{"compound": "orthorhombic perovskite BaTiO3", "system": "shear strain of +4.5% between the [010] and [001] directions", "method": "MACE-MPA-0 (machine-learned potential)", "energy relative to the unstrained cell [meV/atom]": 1.463, "shear stress [GPa]": 0.773}
{"compound": "TiMn2Ga", "space_group": "Fm-3m", "system": "-2.4% (001) biaxial strain", "method": "r2SCAN+rVV10", "remark": "doubtful", "density of states within about 0.2 eV of the Fermi level [states/eV per atom]": 0.800, "mean Fermi velocity [10⁵ m/s]": 3.579, "spin polarisation near the Fermi level [%]": -14.04, "largest spin moment on one atom [μB]": 3.028, "energy relative to the unstrained cell [meV/atom]": 5.334, "mean in-plane stress, positive in tension [GPa]": -1.903}
{"compound": "Ca3SnGe2Te6", "space_group": "P1", "method": "DFT (r2SCAN)", "remark": "doubtful", "mean electron effective mass [m_e]": 0.20}
{"compound": "WMnFeAl", "space_group": "F-43m", "system": "-1% biaxial strain in the (001) plane", "method": "DFT (r2SCAN)", "volume [Å³/atom]": 12.1}
{"compound": "CoRh2Pt", "space_group": "I-4m2", "method": "WC", "density of states within about 0.2 eV of the Fermi level [states/eV per atom]": 1.437, "mean Fermi velocity [10⁵ m/s]": 2.986, "spin polarisation near the Fermi level [%]": -18.03, "largest spin moment on one atom [μB]": 1.848}
{"compound": "LaCoZnGa2", "space_group": "I-4m2", "method": "PBEsol+DMFT", "largest lasting moment of a d shell in the paramagnet [μB]": 1.187, "largest instantaneous moment of a d shell [μB]": 1.697, "mass enhancement of the quasiparticles": 3.048}
{"compound": "ThOsH6", "space_group": "R-3m", "method": "hybrid DFT (HSE06)", "calculated band gap [eV]": 3.21}
{"compound": "ordered GaP0.25As0.75", "space_group": "P-4m2", "system": "constrained to the In4PAs3 lattice", "method": "r2SCAN-L", "calculated band gap [eV]": 0.00, "observed": "GaP0.25As0.75 (alloy, F-43m): band gap 1.72 eV (film, photoluminescence)"}
{"compound": "DyIrSi3", "space_group": "I4mm", "system": "[100] axis strained uniaxially by -1%", "method": "MVS", "remark": "doubtful: the cells may be in different spin or electronic states, so their differences needn't come from the stated change", "density of states within about 0.2 eV of the Fermi level [states/eV per atom]": 0.740, "spin polarisation near the Fermi level [%]": -71.13, "largest spin moment on one atom [μB]": 4.872, "observed": "unstrained DyIrSi3 (I4mm): ordered moment 8.7 μB (for Dy, average moment, incommensurate modulated structure, 161Dy Mossbauer)"}
{"compound": "InSbS4", "space_group": "P2/m", "system": "[010] axis strained uniaxially by -0.5%", "method": "r2SCAN+D3(BJ)", "lowest optical phonon at the zone centre (negative if imaginary) [cm⁻¹]": 73.06}
{"compound": "Pt4Pd3Al", "space_group": "I4/mmm", "method": "DFT (PBEsol)", "remark": "without LO-TO splitting", "highest zone-center phonon frequency [cm-1]": 260}
{"compound": "ordered ZnS0.5Se0.5", "space_group": "P3m1", "system": "-0.5% (0001) biaxial strain", "method": "OFR2", "volume [Å³/atom]": 20.7}